Calculated properties

When matlockite-type SrFBr is calculated with DFT-PBE, the volume is 22.7 Å³/atom. We ran PET-OMat-S (machine-learned potential) on Al (P = 9 GPa) and found that its volume is 15.0 Å³/atom. Measurements on Al (Fm-3m) at ambient pressure find a volume of 16.60 Å³/atom (diffraction). When LaAu<sub>2</sub>B<sub>2</sub> in I4/mmm, no. 139 is calculated with DFT-PBEsol, the theoretical band gap is 0.00 eV. We ran DFT-HSE06 on vacancy-ordered double perovskite Rb<sub>2</sub>SnCl<sub>6</sub> and found that its theoretical smallest direct gap is 3.909 eV. In the lab, Rb2SnCl6 (Fm-3m) shows an optical gap of 4.42 eV (powder, diffuse reflectance).